## MnMoFe<sub>2</sub> (space group Immm)
PET-OMat-S (machine-learned potential) results
mean atomic volume: 12 Å³/atom

## beta-Zn<sub>3</sub>As<sub>2</sub>O<sub>6</sub>
SevenNet-0+D3(BJ) (machine-learned potential) results
mean atomic volume: 15 Å³/atom
experiment: volume = 15.22 Å³/atom (120 K, diffraction)

## Mg4RhNi (space group P4/mmm)
PET-OMat-S (machine-learned potential) results
mean atomic volume: 17 Å³/atom

## CoZrScSi<sub>2</sub> (space group C2/m)
r2SCAN results
mean atomic volume: 16 Å³/atom